First-principles data

TlInSe2 in No. 140 by DFT-LDA -> computed VBM–CBM gap 0.16 eV; vs measured: band gap 1.12 eV (thermal gap from electrical transport)
Ni4TiGeO8 in No. 216 by DFT (PBEsol) (remark: not the ground state) -> maximum atom-resolved spin moment 1.512 Bohr magnetons
PtPd2Hg in No. 12, (010)-oriented surface, 5.8 Å film by DFT (PBE) -> density of states within about 0.2 eV of the Fermi energy 1.279 states/eV per atom
In4GaAlAs6 in No. 156, silicon-on-indium substitution (Si_In) (site 3 of 4), 1 in 12 by PET-OMat-S (machine-learned potential) -> substitution energy E_sub 0.61 eV
C14 NbCr2 by DFT (PBEsol) -> density ρ 8.052 g/cm3, average nearest-neighbor distance ⟨d_NN⟩ 2.540 Å, cell parameter a 4.844 Å, lattice parameter c 7.994 Å, mean bond length at the Nb site for 16-fold coordination 2.880 Å; vs measured: density 7.6 g/cm³ (C14), a = 4.93, c = 8.12 Å (experimental value quoted from Pearson's Handbook)
Sc3InN4 in P4/mmm, C substituting for N (next to 1 In and 5 Sc), 1 in 16 by DFT (PBEsol) -> substitution energy E_sub 3.87 eV
Cd3Al2SnO8 in No. 8, neutral cadmium vacancy (V_Cd) (site 2 of 3), 28-atom cell by DFT (PBEsol) -> cell spin magnetic moment 2 Bohr magnetons, maximum atom-resolved spin moment 0.258 Bohr magnetons
W2MoCrN4 in No. 164, nickel-on-chromium substitution (Ni_Cr), 1 in 4 by PET-OMat-S (machine-learned potential) -> substitution energy E_sub 1.09 eV
Li2AgIn in F-43m, neutral Li vacancy (next to 4 In and 4 Li), 32-atom cell, from the pure elements by WC (remark: doubtful: it includes the strain energy of another functional's geometry) -> defect formation energy 1.04 eV
cristobalite-like BPO4, silicon-on-phosphorus substitution (Si_P), 1 in 5 by SevenNet-0 (machine-learned potential) -> substitution energy E_sub 0.45 eV
As2Se3 in No. 166, nanosheet, 2 layers by HSE06+D3(BJ) -> ionization potential 5.37 eV
3C-AlN by HSE06+D3(BJ) -> computed widest band gap in the vicinity of the Fermi level 4.570 eV, computed gap between the highest occupied and lowest unoccupied levels 4.570 eV; vs measured: band gap 5.34 eV (zincblende)
LiGaCl4 in No. 12, nanosheet, 1 layer by PBE+D3(BJ) -> computed lowest direct bandgap 3.413 eV
Hf4NbC5 in No. 139 by SCAN -> density of states within about 0.4 eV of the Fermi energy 0.190 states/eV per atom
Ti2ZrCN2 in No. 107 by DFT (PBEsol) -> formation energy -1.58 eV/atom
SnSi2 in No. 12 by DFT (PBE) -> density of states within about 0.4 eV of the Fermi energy 0.140 states/eV per atom